Benchmark for MoPt3Si4 (Pnma)

Volume
- calculated, r²SCAN: 14.78 Å³/atom
- calculated, GGA-PBEsol: 14.6 Å³/atom
- expt.: 14.63 Å³/atom (293 K, diffraction)